Computed values

## Si$_2$GeO$_6$ [C2], biaxially strained by -1.6% in the (010) plane
PBE results
computed smallest valence-to-conduction band gap at the same k-point: 4.820 eV

## strontium tin oxide [P4/mbm]
PBEsol results
heat of formation: -2.3 eV/atom

## InGaSb$_2$ (indium gallium antimonide) [F$\bar{4}$3m]
PET-MAD-S 1.6 (machine-learned potential) results
bulk modulus B$_0$: 44 GPa

## cubic zirconium(III) nitride
PW91 results
remark: without LO-TO splitting
maximum zone-center phonon frequency (no LO-TO splitting): 476 cm^-1

## AgBiTa$_4$O$_{12}$ (silver bismuth tantalum oxide) [P$\bar{1}$]
PBE results
computed band gap: 2.6 eV

## Mn-Co-Al compound MnCoAl$_2$ [P4/mmm], biaxially strained by +1.2% in the (110) plane
optB88-vdW results
magnetization M: 0.4 Bohr magnetons per atom

## Sc2InGaAl2N6 [C2], C2 order with 57% unlike pairs
PET-OMat-S (machine-learned potential) results
energy difference ΔE with respect to the C2 arrangement having 71% dissimilar-atom pairs: -5.637 meV per atom

## Ca$_3$ZnO$_4$ (calcium zinc oxide) [Pmm2]
SevenNet-l3i5 (machine-learned potential) results
lowest zone-center optical phonon frequency (negative if imaginary): -160.6 cm^-1

## zinc silicon nitride [P$\bar{6}$m2]
PBE+D3(BJ) results
volume per atom: 12 Å³ per atom

## In$_2$NAs [R3m], biaxially strained by -2% in the (0001) plane
PBE results
computed band gap: 0.0 eV

## Ba$_6$Ru$_2$CoO$_{12}$ (barium ruthenium cobalt oxide) [Cm]
PBE+U results
heat of formation: -2.5 eV/atom

## 2H-indium monoarsenide, biaxially strained by -1% in the (0001) plane
SevenNet-0 (machine-learned potential) results
volume per atom: 29 Å³ per atom
lab value: unstrained InAs (F-43m): volume = 27.79 Å³/atom (diffraction)

## AsGaN2 [P3m1]
MACE-MPA-0 (machine-learned potential) results
remark: without LO-TO splitting
maximum zone-center phonon frequency (no LO-TO splitting): 564 cm^-1

## K$_2$Sr$_8$Si$_3$S$_5$ [Fmm2], pressurized to 1.5 GPa
rSCAN results
remark: doubtful: the average over energy may be far from the value at the Fermi level itself, and can even change the other way
density of states within about 0.4 eV of the Fermi energy: 0.461 states/eV per atom

## MoRe$_3$S$_4$Te$_4$ [R3m]
PBEsol results
remark: doubtful
density of states within about 0.4 eV of the Fermi energy: 0.245 states/eV per atom

## InGaAsBi [Cm]
WC results
remark: doubtful
density of states within about 0.2 eV of the Fermi energy: 0.060 states/eV per atom

## CsKCl$_2$ (cesium potassium chloride) [R$\bar{3}$m], pressurized to 2 GPa
r²SCAN results
volume per atom: 33 Å³ per atom

## cadmium diiodide [P4$_2$/nmc], lattice fixed to that of HgI$_2$
r2SCAN+D3(BJ) results
⟨d$_{NN}$⟩: 2.806 angstrom
average Cd-site bond length (4 nearest neighbors): 2.806 angstrom

## rock-salt hafnium(III) nitride [Fm$\bar{3}$m]
r²SCAN results
volume per atom: 12 Å³ per atom
lab value: volume = 11.53 Å³/atom (diffraction)

## Cd$_5$Hg$_3$Te$_8$ (cadmium mercury telluride) [Pm], ordered Pm structure with 50% unlike-atom pairs
LDA results
remark: doubtful: the gap is so narrow that the bands may be crossed or inverted
computed band gap: 0.1 eV

## ScCo4Al8 [I4/mmm], +1.6% biaxial strain in the (110) plane
PET-OMat-S (machine-learned potential) results
volume per atom: 14 Å³ per atom

## RbCSeF$_3$ [P2$_1$/c]
PBEsol results
lowest zone-center optical phonon frequency (negative if imaginary): 19.87 cm^-1

## Bi$_2$YLuO$_6$ (bismuth yttrium lutetium oxide) [P3m1]
HSE06@PBE results
computed band gap: 3.3 eV

## HfTiV2S8 [Cmm2]
AM05 results
density of states within about 0.4 eV of the Fermi energy: 0.551 states/eV per atom
DOS spin polarization near E$_F$: 16.67 %
highest spin magnetic moment among all atomic sites: 0.399 μ_B

## Ta$_2$Nb$_2$V$_2$C$_5$N [Pm], biaxially strained by -2% in the (001) plane
PBEsol results
volume per atom: 11 Å³ per atom

## YScGaN$_3$ (yttrium scandium gallium nitride) [P3m1]
GLLB-SC results
m$_h$* (harmonic average over directions): 0.642 mₑ

## hexagonal RbMgF3 [P63/mmc], +2.4% biaxial strain in the (0001) plane
PET-OMat-S (machine-learned potential) results
strain energy: 5.646 meV per atom
average of the two in-plane principal stresses (tension taken as positive): 2.487 GPa

## Mg-Au compound Mg$_3$Au [P6$_3$/mmc], biaxially strained by -1.6% in the (0001) plane
r2SCAN+D3(BJ) results
computed band gap: 0.0 eV

## Hf2Si3C5 [P3m1], +2% biaxial strain in the (11-20) plane
WC results
computed band gap: 1.0 eV

## Al [Fm-3m]
PBE+D3(BJ) results
volume per atom: 16 Å³ per atom
lab value: volume = 16.60 Å³/atom (diffraction)

## SiCO$_4$ [P2], biaxially strained by -3.6% in the (010) plane
HSE06@PBE results
computed band gap: 8.8 eV

## K-Tl-Bi compound KTl$_2$Bi [Fm$\bar{3}$m]
PW91 results
remark: without LO-TO splitting
maximum zone-center phonon frequency (no LO-TO splitting): 113 cm^-1